DFT-PBEsol predicts that Sr$_{2}$SnPbO$_{6}$ (I4/m) has a heat of formation of -2.1 eV/atom.
PBE+D3(BJ) predicts that In5P4As (Imm2) has a heat of formation of -0.2 eV/atom.
When CsPbI3 (Pnma) is measured, the formation enthalpy is -538.9 kJ/mol (solution calorimetry in DMSO). PET-OMAD-S (machine-learned potential) predicts that cesium lead triiodide (Pm$\bar{3}$m) has a heat of formation of -1.1 eV/atom.
PW91 predicts that Sn2PtS6 (P-3m1) (remark: doubtful: it includes the strain energy of another functional's geometry) has a heat of formation of -0.4 eV/atom.
Experimentally, CaZn2 (Imma) has a formation enthalpy of -0.325 eV/atom (298 K). SCAN gives CaZn2 (Imma) (remark: doubtful: it includes the strain energy of another functional's geometry) a heat of formation of -0.3 eV/atom.
MACE-MPA-0 (machine-learned potential) gives Mg2CdZnO4 (Pmm2) a heat of formation of -2.0 eV/atom.
MACE-MPA-0 (machine-learned potential) predicts that Mn$_{3}$Ag$_{2}$Zn$_{5}$ (P4/mmm) has a heat of formation of 0.0 eV/atom.
AM05 predicts that CaPbP (P$\bar{6}$m2) has a heat of formation of -0.3 eV/atom.
DFT (LDA) gives Ti$_{3}$Co$_{3}$Ge$_{2}$Si (P$\bar{6}$) (remark: doubtful: it includes the strain energy of another functional's geometry) a heat of formation of -0.8 eV/atom.
DFT-PBE gives TiTa$_{2}$IrCo$_{8}$ (Cm) a heat of formation of -0.3 eV/atom.
DFT-PBEsol gives NaCuS (P4/nmm) a heat of formation of -0.7 eV/atom.
DFT-PBE gives SrMgBr$_{4}$ (R$\bar{3}$m) a heat of formation of -1.7 eV/atom.